Simulation summary

At the r²SCAN level, tetragonal Pt4Ni3V (space group I4/mmm, #139) shows a density of 15.7 g/cm³. According to r²SCAN, tetragonal PdNiCo2 (space group P4/nmm, #129) has an elastic constant (C11) of 378 GPa, an elastic constant (C12) of 84.0 GPa, an elastic constant (C13) of 161 GPa, an elastic constant (C33) of 258 GPa, an elastic constant (C44) of 119 GPa and an elastic constant (C66) of 45.7 GPa. According to r²SCAN+rVV10, monoclinic PtBa2P3 (space group P2_1/c, #14) has a resistivity times mean free path along worst axis of 77.6 ×10⁻¹⁶ Ω m². According to GW (G0W0@r²SCAN), SrAl2O4 (space group P63) has a computed least direct gap of 7.19 eV, a quasiparticle weight at valence top of 0.80, a quasiparticle weight at conduction bottom of 0.87, a computed band gap with spin-orbit coupling of 7.19 eV and a computed least direct gap with spin-orbit coupling of 7.19 eV. As measured, SrAl2O4 (P21) has an optical gap of 6.5 eV (onset of fundamental absorption in VUV spectra). According to r²SCAN+rVV10, monoclinic PtSr2Cl8 (space group C2/m, #12) has a hole mass (along c) of 1.7 m_e, a hole mass (along b) of 3.3 m_e and a hole mass (along a) of 22 m_e. At the HSE level, Ba3Yb2O5Cl2 (space group I4/mmm) shows a computed band gap of 4.91 eV. According to r²SCAN, TiFeGe (space group I4/mmm) has a reflectance (450 nm) of 48 %, a reflectance (550 nm) of 52 %, a reflectance (633 nm) of 52 % and a reflectance (650 nm) of 52 %. At the r²SCAN+rVV10 level, monoclinic InMgAgSe3 (space group Cm, #8) shows a distance to the next valence band of 0.46 eV. According to r²SCAN, rhombohedral Co8NbZr3 (space group R3m, #160) has a states at the Fermi level of 0.78 per eV per atom. At the r²SCAN level, tetragonal CuPdZr (space group I4mm, #107) shows a quadrupole coupling size (Pd) of 67.6 MHz, a highest NQR line (Pd) of 20.3 MHz, a field gradient Vzz (Cu) of -1.28 ×10²¹ V/m², a field gradient's asymmetry (Cu) of 0.00, a quadrupole coupling size (Cu) of 6.79 MHz and a highest NQR line (Cu) of 3.40 MHz. According to r²SCAN, Sc2PtSe (space group Cmcm) has an elastic constant (C11) of 151 GPa, an elastic constant (C12) of 50.6 GPa, an elastic constant (C13) of 102 GPa, an elastic constant (C22) of 153 GPa, an elastic constant (C23) of 80.4 GPa and an elastic constant (C33) of 145 GPa. At the r²SCAN level, La2AgAu (space group P21/m) shows a plasma frequency of 2.42 eV, a rms Fermi velocity of 3.08 ×10⁵ m/s, a resistivity times mean free path of 28.4 ×10⁻¹⁶ Ω m², a lowest plasma frequency of 2.21 eV, a highest plasma frequency of 2.62 eV and a resistivity times mean free path along best axis of 24.2 ×10⁻¹⁶ Ω m². At the r²SCAN+rVV10 level, trigonal CaAg2Rb3Br9 (space group P-3m1, #164) shows a nearest neighbours (Ag–Br) of 2.66 Å, a nearest neighbours (Ca–Br) of 2.80 Å and a nearest neighbours (Rb–Br) of 3.81 Å. At the r²SCAN level, monoclinic GaP2O6F (space group C2/c, #15) shows an electron mass (at 29° from [101]) of 0.53 m_e, an electron mass (at 21° from [10−1]) of 0.60 m_e and an electron mass (along b) of 0.68 m_e. According to r²SCAN, orthorhombic Ni5NbTi6 (space group Cmmm, #65) has a formation energy of -0.26 eV/atom. At the r²SCAN level, cubic PbTm3C (space group Pm-3m, #221) shows a states at the Fermi level per eV per atom of its element (Tm 5d) of 0.63, a states at the Fermi level per eV per atom of its element (Pb 6s) of 0.025, a states at the Fermi level per eV per atom of its element (Pb 6p) of 0.049 and a states at the Fermi level per eV per atom of its element (C 2p) of 0.061.